We ran DFT-PBE on a neutral O vacancy in Li2O [Fm-3m] (48-atom cell, Li-rich) (remark: doubtful: it includes the strain energy of another functional's geometry) and found that its formation energy is 1.19 eV.
We ran PW91 on a two-dimensional crystal of Ge2Sb6SnTe12 (remark: doubtful: it includes the strain energy of another functional's geometry) and found that its energy of mixing from GeSb2Te4 and SnSb2Te4 as such sheets is 2.735 meV/atom.
We ran DFT-PBE on a (11-20)-oriented surface of Al2NP [P3m1, no. 156] (6.9 Å thick layer) (remark: doubtful: it includes the strain energy of another functional's geometry) and found that its surface energy is 0.34 J/m2.
We ran DFT-PBE on Al4As2GaP3 [Imm2, no. 44] and found that its formation energy is -0.53 eV/atom.
We ran r2SCAN+D3(BJ) on the (100) surface of BaSi [Cmcm] (9.9 Å film) and found that its work function is 2.79 eV.
When paratellurite (tellurium(IV) oxide) is calculated with DFT-PBE, the calculated widest gap near the Fermi level is 2.797 eV and the calculated gap between filled and empty levels is 2.797 eV. As measured, it has an optical gap of 3.75 eV (α).
When a copper atom occupying a lead lattice site (CuPb) (site 2 of 2) in O9Pb3Ti2Zr [Pmm2, no. 25] (substitution level 1/6) is calculated with HSEsol, the calculated widest gap near the Fermi level is 3.390 eV, the calculated gap between filled and empty levels is 3.390 eV, the net spin moment of the cell is 1 μB and the largest spin moment on one atom is 0.653 μB.
When C2PSi5 [Cm, no. 8] (dopants far apart) is calculated with AM05 (remark: doubtful: it includes the strain energy of another functional's geometry), the interaction energy of the pair (negative for attraction) is -1.282 eV.
We ran PBE+D3(BJ) on a (1 0 0)-oriented surface of AlAsGa4P4 [Imm2, no. 44] (3.9 Å thick layer) and found that its ionization potential is 5.61 eV.
We ran SCAN on C2HfSi [R3m, no. 160] and found that its calculated widest gap near the Fermi level is 1.630 eV and its calculated gap between filled and empty levels is 1.630 eV.
When a (11-20)-oriented surface of ordered Si0.5Ge0.25Sn0.25 [P3m1, no. 156] (6.1 Å film with H-terminated surfaces) is calculated with DFT (LDA), the ionization potential is 5.18 eV.
When ordered Mg0.5Zn0.5O [Cm, no. 8] is calculated with HSE06@PBE, the calculated smallest direct gap is 3.580 eV. Experiment gives Mg0.5Zn0.5O (alloy, P63mc) a band gap of 4.5 eV (film).
We ran PET-OMat-S (machine-learned potential) on a (1 0 0)-oriented surface of AgCu2Ni [I-4m2, no. 119] (5.5 Å thick layer) and found that its surface energy is 1.46 J/m2.
We ran PBE+D3(BJ) on an arsenic atom occupying a tellurium lattice site (AsTe) in MoS2Te2Ti [P-6m2, no. 187] (substitution level 1/8) and found that its lattice constant a is 3.372 Å, its lattice constant c is 12.42 Å, its mean distance from the doped site to its 3 nearest neighbours is 2.543 Å and its change in volume per atom is -1.655 %.
We ran DFT-PBEsol on a cadmium atom occupying a gallium lattice site (CdGa) (site 2 of 3) in ordered Ga0.5Al0.5P [P3m1, no. 156] (substitution level 1/9) and found that its lattice constant a is 3.851 Å, its lattice constant c is 19.14 Å, its mean distance from the doped site to its 4 nearest neighbours is 2.506 Å and its change in volume per atom is 1.043 %.
When a two-dimensional crystal of AsCd2PSe6 [R3, no. 146] (N = 4 layers) is calculated with r2SCAN+D3(BJ) (remark: doubtful), the electron affinity is 4.91 eV.
When SnGeSi2O8 [Imm2] is calculated with rigid-ion Morse (force field) (remark: doubtful: the cell and its end members may not have kept one structure), the energy of mixing from SnSiO4 and GeSiO4 in the I41md structure is 14.52 meV/atom.
When a neutral vacant phosphorus site (VP) in Au3PS3 [R3c, no. 161] (28-site supercell, all Δμ = 0 relative to the elemental phases) is calculated with DFT-PBEsol, the formation energy is 2.46 eV.
When a (1 0 0)-oriented surface of Al2CoNi [Pmma, no. 51] (6.1 Å thick layer) is calculated with DFT-r2SCAN, the density of states within about 0.2 eV of the Fermi level is 0.581 states/eV per atom.
When a sheet of Sb2Se3 [Pnma] (1 layer) is calculated with DFT (LDA) (remark: doubtful: it includes the strain energy of another functional's geometry), the formation energy is -0.14 eV/atom.
When Ru2PSb [Pmn21] is calculated with r2SCAN+SOC, the density of states within about 0.2 eV of the Fermi level is 0.507 states/eV per atom.
We ran DFT-HSE06 on a chlorine atom occupying a selenium lattice site (ClSe) in ordered MoSe0.5Te1.5 [P-6m2, no. 187] (substitution level 1/6) and found that its net spin moment of the cell is 1 μB and its largest spin moment on one atom is 0.253 μB.
We ran r2SCAN+D3(BJ) on neutral interstitial oxygen (O_{i}) in C2SiZr [R3m, no. 160] (64-site supercell, all Δμ = 0 relative to the elemental phases) and found that its formation energy is -2.76 eV.
We ran WC on rock-salt manganous oxide [Fm-3m, no. 225] (remark: not the ground state) and found that its density of states within about 0.2 eV of the Fermi level is 0.527 states/eV per atom, its mean Fermi velocity is 4.378 10⁵ m/s, its spin polarisation near the Fermi level is 30.08 % and its largest spin moment on one atom is 4.032 μB. In the lab, it shows an ordered moment of 4.58 μB (for Mn).